{"formula": "MoCr3O8", "sg": "Cmmm", "case": "at 6 GPa", "xc": "DFT (PBE)", "volume [Å³/atom]": 10.0}
{"formula": "rhombohedral PbSnS2", "sg": "R-3m", "xc": "DFT (PBEsol)", "volume [Å³/atom]": 24.6}
{"formula": "Sb4SeTe5", "sg": "P1", "case": "-1% biaxial strain in the (010) plane", "xc": "r2SCAN+D3(BJ)", "volume [Å³/atom]": 31.4}
{"formula": "monoclinic ordered Ge0.25Si0.75O2", "sg": "C2", "case": "biaxial ε_∥ = -0.75%, (001) plane", "xc": "rigid-ion Morse (force field)", "volume [Å³/atom]": 14.2}
{"formula": "tetragonal Cu4O3", "sg": "I4_1/amd", "case": "biaxial ε_∥ = -4.5%, (001) plane", "xc": "PET-OMat-S (machine-learned potential)", "volume [Å³/atom]": 11.7, "observed": "unstrained Cu4O3 (I41/amd): volume = 12.09 Å³/atom (diffraction)"}
{"formula": "In4P3As", "sg": "R3m", "case": "+1% biaxial strain in the (0001) plane", "xc": "PBE+D3(BJ)", "strain energy per atom [meV per atom]": 2.099, "direction-averaged in-plane stress σ_ip (positive for tension) [GPa]": 1.246}
{"formula": "tetragonal MgNd", "sg": "P4/mmm", "case": "biaxial ε_∥ = -1%, (001) plane", "xc": "PET-OMat-S (machine-learned potential)", "volume [Å³/atom]": 29.3, "observed": "unstrained MgNd (Pm-3m): volume = 29.23 Å³/atom (diffraction)"}
{"formula": "cubic chromium mononitride", "xc": "DFT (PBE)", "remark": "not the ground state; doubtful", "longitudinal wave speed c_L in a polycrystal [km/s]": 7.876, "polycrystalline shear wave velocity [km/s]": 4.399, "θ_D from elastic constants [K]": 699.5}
{"formula": "rhombohedral ordered Mg0.5Zn0.5O", "sg": "R-3m", "case": "-1.5% uniaxial deformation along [0001]", "xc": "rigid-ion Morse (force field)", "volume [Å³/atom]": 9.2}
{"formula": "tetragonal potassium hexafluoroantimonate(V)", "sg": "P4_2/mcm", "case": "P = 5 GPa", "xc": "DFT (PBEsol)", "electron effective mass m* [mₑ]": 0.88}
{"formula": "cubic SnPb3Te4", "sg": "Pm-3m", "xc": "DFT (PBEsol)", "remark": "doubtful", "arithmetic mean of the Voigt and Reuss shear moduli [GPa]": 28.40, "E_VRH [GPa]": 70.68, "elastic tensor component C11 [GPa]": 130.7, "elastic tensor component C12 [GPa]": 3.83, "elastic tensor component C44 [GPa]": 15.44, "isotropic Poisson ratio (VRH)": 0.245}
{"formula": "cubic tantalum metal", "sg": "Im-3m", "xc": "DFT (PBEsol)", "remark": "doubtful", "density ρ [g/cm³]": 16.96, "mean nearest-neighbour distance [Å]": 2.844, "average of the 8 shortest interatomic distances from the Ta site [Å]": 2.844, "observed": "density = 16.654 g/cm³ (at STP)"}
{"formula": "Ti4TaW3C4", "sg": "Cm", "xc": "PET-MAD-S 1.6 (machine-learned potential)", "min. optical phonon freq. at Γ (imag. as negative) [cm^-1]": 129.8}
{"formula": "monoclinic Zr6SiGeO16", "sg": "C2", "case": "with the lattice vectors of Zr6TiGeO16", "xc": "DFT (PBEsol)", "calculated energy gap [eV]": 3.80}
{"formula": "monoclinic Sn3TeSSe4", "sg": "Cm", "xc": "DFT (PBEsol)", "electron effective mass m* [mₑ]": 0.27}
{"formula": "orthorhombic AlBN2", "sg": "Pmma", "case": "P = 3 GPa", "xc": "rev-vdW-DF2", "first-shell N bond distance (max.) [Å]": 1.533, "volume strain ε_V [%]": -7.936}